{"formula": "CuAlCr2Rh2S8", "sg": "Imm2", "xc": "r²SCAN", "V/N [Å^3/atom]": 17.3}
{"formula": "wurtzite-stannite Cu2ZnGeS4", "sg": "Pmn21", "xc": "HSE06", "V/N [Å^3/atom]": 18.9}
{"formula": "orthorhombic CaSn4Te5", "sg": "Imm2", "xc": "r²SCAN+rVV10", "V/N [Å^3/atom]": 31.9}
{"formula": "orthorhombic Li2Nb5Pd", "sg": "Cmmm", "xc": "r²SCAN", "V/N [Å^3/atom]": 17.1}
{"formula": "triclinic Ga9As8N", "sg": "P1", "xc": "r²SCAN+rVV10", "V/N [Å^3/atom]": 20.9}
{"formula": "cubic ZrPd6In", "sg": "Fm-3m", "xc": "r²SCAN", "V/N [Å^3/atom]": 16.0}
{"formula": "orthorhombic ReIrSi3", "sg": "Pbcn", "xc": "r²SCAN", "V/N [Å^3/atom]": 14.2}
{"formula": "rhombohedral GeSi", "sg": "R-3m", "xc": "r²SCAN", "V/N [Å^3/atom]": 21.4}
{"formula": "cubic Sc2N4Te", "sg": "Fd-3m", "xc": "r²SCAN", "V/N [Å^3/atom]": 12.6}
{"formula": "zinc-blende HgSe", "sg": "F-43m", "xc": "vdW-DF3-opt2", "V/N [Å^3/atom]": 29.8, "expt.": "volume 28.15 Å³/atom (diffraction)"}
{"formula": "tetragonal Cu5CdSn2Te4Se4", "sg": "P-42m", "xc": "r²SCAN", "V/N [Å^3/atom]": 26.1}
{"formula": "cubic SnBi", "sg": "Fm-3m", "xc": "r²SCAN+rVV10", "V/N [Å^3/atom]": 30.9}
{"formula": "PbSb2Te4", "sg": "R-3m", "xc": "HSE06+D3", "V/N [Å^3/atom]": 31.1}
{"formula": "orthorhombic-II zirconia", "xc": "r²SCAN", "V/N [Å^3/atom]": 10.1, "expt.": "ZrO2 (P21/c): volume 11.70 Å³/atom (diffraction)"}
{"formula": "monoclinic MnFeSi2", "sg": "P21", "xc": "r²SCAN", "V/N [Å^3/atom]": 11.4}
{"formula": "tetragonal YSbSe", "sg": "P4/nmm", "xc": "r²SCAN", "V/N [Å^3/atom]": 25.4}